Simulation summary

Calculations on tetragonal Pb₂HfZrO₆ (P4/mmm) with DFT-LDA (remark: doubtful) yield an electron effective mass m* of 0.26 m₀.
With DFT (PBE), we obtain for Heusler VMn2Al (Fm-3m) (remark: doubtful) a magnetic moment per atom of 0.50 Bohr magnetons per atom. Experimentally, VMn2Al (Fm-3m) has a saturation moment per atom of 0.455 μB (L2_1).
With PET-OMat-S (machine-learned potential), we obtain for rhombohedral Mn₃Fe₈Co (R32) an incompressibility of 175 GPa.
With DFT-LDA, we obtain for LiFeP (P4/nmm) (+1.5% uniaxial strain along [110]) a density of electronic states g(E) within roughly 0.2 eV on either side of the Fermi level of 0.503 states/eV per atom.
Calculations on hexagonal In₂GaAlO₆ (P6̄m2) (ε_biax = -0.75% in the (0001) plane) with DFT (PBEsol) (remark: doubtful) yield a hole conductivity effective mass (directional harmonic mean) of 1.975 m₀.
With MACE-MPA-0 (machine-learned potential), we obtain for orthorhombic Fe₅Co₂Pd₂Ni (Amm2) an average volume per atom of 12.7 Å^3/atom.
Calculations on orthorhombic KLaRu₂O₆ (Amm2) (ε_biax = +3% in the (001) plane) with MACE-MPA-0+D3(BJ) (machine-learned potential) yield an energy difference ΔE with respect to the unstrained lattice of 17.87 meV/atom and an average in-plane stress (σ_xx + σ_yy)/2 (tensile > 0) of 7.704 GPa.
Calculations on tetragonal Pb₂ZnF₆ (I4/mmm) (7.5 GPa) with DFT-LDA yield a calculated minimum direct band gap of 4.217 eV.
Calculations on WAs2 (C2/m) (-2.4% biaxial strain in the (010) plane) with DFT (PBE) yield a lattice parameter a of 8.947 Å, a length of lattice vector b of 3.424 Å, a c of 7.557 Å, a crystallographic density D_x of 10.97 g cm⁻³, a mean distance to the closest neighbouring atom of 2.532 Å and a shortest As–neighbor distance in the first coordination shell of 2.415 Å. Experimentally, WAs2 (C2/m) has a = 9.079, b = 3.318, c = 7.692 Å (on the paper's own axes).
With DFT (PBEsol), we obtain for tetragonal lead(II) titanate (P4mm) (ε_biax = +2.4% in the (001) plane) (remark: doubtful) a c of 4.001 Å, a crystallographic density D_x of 7.988 g cm⁻³, a d_max from Pb to its first coordination shell of 2.831 Å and a lattice strain Δd/d_0 of the (001) planes of -4.522 %. Experimentally, unstrained PbTiO3 (macedonite, tetragonal perovskite, P4mm) has a density of 7.82 g/cm³. Experimentally, unstrained PbTiO3 (tetragonal, P4mm) has a = 3.904, c = 4.151 Å.
Calculations on cubic ordered InSb₀.₇₅P₀.₂₅ (P4̄3m) (+0.75% axial strain in the [110] direction) with B3LYP+D3(BJ)-ATM yield a calculated bandgap of 0.69 eV.
Calculations on rhombohedral GaInAsBi (R3m) with DFT (PBE) yield a calculated bandgap of 0.00 eV.
Calculations on alpha-dilanthanum trisulfide (ε_biax = +1.5% in the (001) plane) with HSE03 yield a calculated minimum direct band gap of 1.428 eV. As measured, unstrained La2S3 (γ, Th3P4-defect structure, I-43d) has an optical gap of 2.8 eV.
Calculations on monoclinic HfGeTi₂O₈ (P2) (constrained to the HfZrTi₂O₈ lattice) with DFT (PBEsol) (remark: without LO-TO splitting) yield a highest Γ-point phonon frequency of 750 cm^-1.
With DFT-LDA, we obtain for Mg5Au (R32) (remark: doubtful: it includes the strain energy of another functional's geometry) a ΔH_f of -0.22 eV per atom.
With r2SCAN meta-GGA, we obtain for trigonal ordered Sn₀.₂Si₀.₈C (P3m1) (ε_biax = +1.5% in the (0001) plane) a hole conductivity effective mass (directional harmonic mean) of 0.592 m₀.
Calculations on ZrCr2N3 (I4/mmm) with PET-OMat-S (machine-learned potential) (remark: not the ground state) yield a lowest Γ-point phonon frequency excluding acoustic modes (imaginary reported as negative) of -68.43 cm^-1.
Calculations on orthorhombic MnInF₅ (Cmcm) with PBE+U yield a maximum spin magnetic moment on a single atom of 4.680 Bohr magnetons.
Calculations on TaSbO5 (I4mm) with DFT (PBE) yield an electron effective mass m* of 0.96 m₀.
Calculations on orthorhombic In₄PBi₃ (Amm2) (under uniaxial strain of +1% in the [010] direction, other dimensions fixed) with MACE-MPA-0 (machine-learned potential) yield an energy difference ΔE with respect to the unstrained lattice of 0.482 meV/atom and a stress along the uniaxial loading direction (positive for tension) of 0.529 GPa.
Calculations on trigonal HgMnS₂ (P3m1) with DFT (PBE) (remark: not the ground state) yield a ΔH_f of -0.32 eV per atom.
With MACE-MPA-0 (machine-learned potential), we obtain for trigonal CdPbSeTe (P3m1) (constrained to the CdHgSeTe lattice) (remark: without LO-TO splitting) a highest Γ-point phonon frequency of 167 cm^-1.
Calculations on AsPN2I4 (Cm) with PBE+D3(BJ) yield a first-shell ⟨d⟩ at the I site of 2.524 Å.
With mBJ, we obtain for Si2GeO6 (C222) (+1% biaxial strain in the (010) plane) a calculated minimum direct band gap of 7.374 eV.
With DFT (PBE), we obtain for MgFeO2 (R-3m) an average volume per atom of 9.8 Å^3/atom.
With DFT (PBE), we obtain for tetragonal AlNbO₄ (aluminum orthoniobate) (P4̄m2) (constrained to the ScNbO₄ lattice) a mean distance to the closest neighbouring atom of 1.945 Å and a mean distance between the aluminum site and the 4 closest atoms of 1.952 Å.
With rev-vdW-DF2, we obtain for trigonal Ge₂SbGaTe₅ (P3m1) (P3m1 ordered phase, 30% dissimilar pairs) a ΔH_f of -0.12 eV per atom.
Calculations on orthorhombic ordered TaSi₀.₅Ge₀.₅ (Pmmm) with WC yield a calculated bandgap of 0.00 eV.
With r2SCAN meta-GGA, we obtain for tetragonal Mg₂PdZn (P4/mmm) a calculated bandgap of 0.00 eV.
With DFT (PBE), we obtain for B1 cadmium monosulfide a G_H of 33.97 GPa, a VRH Young's modulus of 88.18 GPa, an elastic tensor component C11 of 119.5 GPa, an elastic tensor component C12 of 49.44 GPa and an elastic tensor component C44 of 33.29 GPa. Experimentally, CdS (P63mc) has a Young's modulus of 45 GPa. Experimentally, CdS (hexagonal, P63mc) has a shear modulus of 15 GPa (polycrystal, 293 K).
With SCAN, we obtain for NaCl-type scandium monoantimonide a density of electronic states g(E) within roughly 0.2 eV on either side of the Fermi level of 0.157 states/eV per atom, a mean magnitude of the group velocity on the Fermi surface of 6.960 10⁵ m/s, a ħω_p (directional average) of 2.845 eV and a ⟨ρλ⟩ (orientational average) of 43.87 10⁻¹⁶ Ω m².
With EAM (force field), we obtain for hcp copper an average volume per atom of 12.0 Å^3/atom. In experiments on Cu (Fm-3m), the volume is 11.83 Å³/atom (diffraction).